Formula; Symmetry; Case; Theory; Remark; Result; expt.
SnCd2S2Se; I4mm; -; hybrid DFT (HSE06); -; electronic density of states near the Fermi level (within about 0.2 eV) 0.080 states/eV per atom; -
ZrGe5As8; I-4; -; PET-MAD-S 1.6 (machine-learned potential); -; formation enthalpy 0.0 eV atom⁻¹; -
TaVSiC3; P3m1; -; PBEsol+DMFT; -; "long-time d-shell moment in the paramagnet (maximum over sites) 0.172 μB; maximum equal-time d-shell moment 1.702 μB; m*/m_band 1.112"; -
SnZrSe2Te2; P2/m; -; rVV10; -; "D_calc 5.706 g/cm^3; mean nearest-neighbour (NN) spacing 2.842 Å; a-axis length 6.362 Å; b lattice parameter 3.900 Å; unit-cell parameter c 7.317 Å; ∠(a, c) of the conventional cell 92.49 degrees"; -
BaPbAs; P21/m; on the lattice of BaSbAs; DFT (r2SCAN); doubtful; electronic density of states near the Fermi level (within about 0.2 eV) 0.548 states/eV per atom; -
Al7P6Sb; Cm; -; DFT (r2SCAN); -; atomic volume 22 Å3/atom; -
HfCu; Pm-3m; -; SevenNet-l3i5 (machine-learned potential); without LO-TO splitting; top zone-centre optical mode 131 cm^-1; -
Mg2SnO4; C2/m; +1.5% uniaxial strain along [100]; DFT-PBEsol; -; atomic volume 12 Å3/atom; -
TiV2Si2C5; P3m1; -0.5% biaxial strain in the (0001) plane; mBEEF; -; "strain energy per atom 0.793 meV/atom; direction-averaged in-plane stress σip (positive for tension) -2.152 GPa"; -
NiCoFe2Ti; P4mm; -; DFT-PBEsol; -; "D_calc 7.736 g/cm^3; mean nearest-neighbour (NN) spacing 2.458 Å; a-axis length 2.890 Å; unit-cell parameter c 14.25 Å; average nearest-neighbor distance at the 12-coordinate Ti site 2.724 Å"; -
HfWS4; Cmm2; -; r²SCAN+D3(BJ); -; atomic volume 20 Å3/atom; -
In3Co; P42/mnm; -; DFT-PBEsol; -; atomic volume 20 Å3/atom; volume = 20.68 Å³/atom (diffraction)
BiZn; Pmma; -; rev-vdW-DF2; -; atomic volume 23 Å3/atom; BiZn (P63mc): volume = 33.44 Å³/atom (diffraction)
pseudobrookite-type Ti2MgO5; -; -0.8% biaxial strain in the (010) plane; GFN1-xTB (tight binding); doubtful; CBM effective mass 2.22 m0; -
Mg6Cd2S5Te3; P3m1; +1% biaxial strain in the (0001) plane; SevenNet-0 (machine-learned potential); -; "strain energy per atom 1.306 meV/atom; direction-averaged in-plane stress σip (positive for tension) 0.749 GPa"; -
Mn2N; P-31m; spins 120° order; WC; -; net spin moment 0.0 μB/atom; -
CuOsLa2Si4; Amm2; -; DFT-PBEsol; -; calculated electronic band gap 0.0 eV; -
NiPtCu4; Pm; -; MACE-MPA-0 (machine-learned potential); -; atomic volume 13 Å3/atom; -
Mg2Sc2Nb; I4/mmm; -; PBEsol+DMFT; -; "long-time d-shell moment in the paramagnet (maximum over sites) 0.118 μB; maximum equal-time d-shell moment 1.787 μB; m*/m_band 1.032"; -
CI4; I-42m; -; r²SCAN+D3(BJ); doubtful; direction-averaged hole mass mh (harmonic mean) 1.252 m0; -
CoTaSi; Pnma; -; GAM; -; formation enthalpy -1.0 eV atom⁻¹; -
Ni6FeMn; P4/mmm; -; MEAM (force field); -; bulk modulus 181 GPa; -
GaO; Imm2; -; DFT-PBEsol; -; "direction-averaged hole mass mh (harmonic mean) 0.541 m0; G_Hill 40.07 GPa; VRH-averaged elastic modulus E 100.6 GPa; Voigt-Reuss-Hill Poisson ratio ν_VRH 0.256; aggregate compressional wave velocity VP 5.131 km/s"; -
ordered GaAs0.5Sb0.5; Fdd2; I-4 order; TM; -; energy per atom referenced to the I-42d atomic arrangement 0.000 meV/atom; -